SCAN predicts that WAs₂ (C2/m, #12) ((001)-plane biaxial strain: -1%) has a computed VBM–CBM gap of 0.00 eV.

PBEsol gives LiZrIrSn (F4̄3m, #216) a bulk modulus of 152 GPa.

r2SCAN predicts that CaLaPdZn₂ (Imm2, #44) ((100)-plane biaxial strain: -1.2%) has a mean atomic volume of 22.1 Å³/atom.

PBEsol gives LiYPdPb (F4̄3m, #216) (remark: doubtful) a static relative permittivity of 30.5.

r2SCAN predicts that CaMgYWO₆ (Cm, #8) has a computed VBM–CBM gap of 0.00 eV.

optPBE-vdW gives SiGeC₂ (Ama2, #40) a formation energy from the elements of 0.80 eV per atom.

DSH+SOC gives LaInF₆ (Fm3̄m, #225) ((001)-plane biaxial strain: -1%) a computed smallest valence-to-conduction band gap at the same k-point of 12.88 eV.

PBEsol predicts that IrCu₃Ag₂ (P3̄m1, #164) has a bulk modulus of 175 GPa.

OFR2 gives rock-salt InSe (Fm3̄m, #225) a mean density of states in a window of roughly ±0.2 eV centred on EF of 0.493 states/eV per atom and a Fermi-surface average of vF of 8.379 10⁵ m/s.

N12 gives Cd2Zn3Al (R-3m) (on the lattice of Mg2Zn3Al) a mean density of states in a window of roughly ±0.2 eV centred on EF of 0.334 states/eV per atom.

TM gives Ta₂NbAsP₂ (Amm2, #38) (uniaxial strain ∥ [001]: -1%) a computed VBM–CBM gap of 0.00 eV.

PBEsol gives HfZrTiN₃ (P6₃mc, #186) an electrical resistivity at 300 K of 18.1 micro-ohm cm.

PBEsol gives Zn₃AsBr₂Cl (Pm, #6) a hole effective mass (harmonic mean over directions) of 0.278 m_0, a G_VRH of 12.17 GPa, an E_Hill of 31.09 GPa, a maximum zone-centre vibrational frequency of the computational cell of 297.1 1/cm, a mixing enthalpy with respect to Pm Zn₃AsCl₃ and Pm Zn₃AsBr₃ of -4.645 meV per atom and a Poisson's ratio (Voigt–Reuss–Hill average) of 0.278.

revTPSS predicts that β-MoB (Cmcm) has a mean atomic volume of 10.3 Å³/atom. When MoB (I41/amd) is measured, the volume is 10.23 Å³/atom (diffraction).

PBEsol predicts that K₃Ag₃Bi₂ (R3̄m, #166) has a second-order elastic constant C33 of 37.55 GPa, a second-order elastic constant C44 of 10.97 GPa, a Poisson's ratio (Voigt–Reuss–Hill average) of 0.279, a polycrystalline P-wave velocity of 2.449 km/s, an isotropic aggregate VS of 1.357 km/s and a Debye temperature (elastic) of 143.5 K.

r²SCAN+D3(BJ) predicts that In₃Al₂As₂Sb₃ (Imm2, #44) has a formation energy from the elements of -0.27 eV per atom.

HSE03 predicts that TaGeP (P4/nmm, #129) has a bulk modulus of 176 GPa.

PET-OMat-S (machine-learned potential) gives B2 RhAl ((111)-plane biaxial strain: +1%) (remark: without LO-TO splitting) a highest optical phonon frequency at Γ of 281 1/cm.

SCAN+rVV10 predicts that FrLuS₂ (P6₃/mmc, #194) has a computed VBM–CBM gap of 2.32 eV.

HSE06 gives CuIr₂Sn₂ (C2/m, #12) a mean atomic volume of 17.7 Å³/atom.

HSE03 gives HfWZn4 (F-43m) a mean atomic volume of 15.0 Å³/atom.

LDA predicts that SrYGa₄ (I4̄m2, #119) has a mean atomic volume of 21.6 Å³/atom.

r2SCAN predicts that YCuS₂ (P3m1, #156) has a mean atomic volume of 20.2 Å³/atom. When YCuS2 (Pnma) is measured, the volume is 21.06 Å³/atom (diffraction).

r2SCAN gives ZrPt5Sb (P4/mmm) a mean density of states in a window of roughly ±0.2 eV centred on EF of 0.459 states/eV per atom.

GW (G0W0@r²SCAN) predicts that Bi₂SSe₂ (C2/m, #12) has a computed smallest valence-to-conduction band gap at the same k-point of 1.516 eV.

PBEsol predicts that CdPbSb₂ (I4̄2d, #122) (in the CdSnSb₂ lattice) has a computed VBM–CBM gap of 0.00 eV.

PBEsol predicts that AgGaSe₂ (P4̄m2, #115) has a mean atomic volume of 24.3 Å³/atom. When AgGaSe2 (I-42d) is measured, the volume is 24.26 Å³/atom (diffraction).

HSE06 predicts that AuAgF₆ (R3̄, #148) (remark: doubtful: two programs disagree under PBEsol) has a mean atomic volume of 18.0 Å³/atom.

SevenNet-l3i5 (machine-learned potential) predicts that GaAlB2N4 (Cm) has a formation energy from the elements of -0.76 eV per atom.

SevenNet-0 (machine-learned potential) gives Zr3Mn2Pd (P4/mmm) a G_VRH of 38.32 GPa, an E_Hill of 107.2 GPa, a second-order elastic constant C11 of 227.9 GPa, a second-order elastic constant C12 of 158.3 GPa, a second-order elastic constant C13 of 143.7 GPa and a second-order elastic constant C33 of 240.3 GPa.

LDA gives Ba₂Ag (I4/mmm, #139) a mean density of states in a window of roughly ±0.2 eV centred on EF of 1.060 states/eV per atom and a Fermi-surface average of vF of 3.639 10⁵ m/s.

AM05 gives VNiIrPt (Pmmm, #47) a total magnetic moment per atom of 0.06 μB/atom.